How well do first-principles methods describe C6H10N2O4 (Ibam)?

Volume. Calculations give 7.973 Å³/atom with HSE06+D3, 8.378 Å³/atom with MACE-MPA-0+D3(BJ) (machine-learned potential), 7.965 Å³/atom with HSE06+D3(BJ), 7.867 Å³/atom with CHGNet 0.3.0+D3(BJ) (machine-learned potential), 7.984 Å³/atom with rVV10, 7.768 Å³/atom with r²SCAN+D3(BJ), 7.72 Å³/atom with r²SCAN+rVV10 and 7.81 Å³/atom with r²SCAN+D4. Measurements give 8.17 Å³/atom (293 K, diffraction).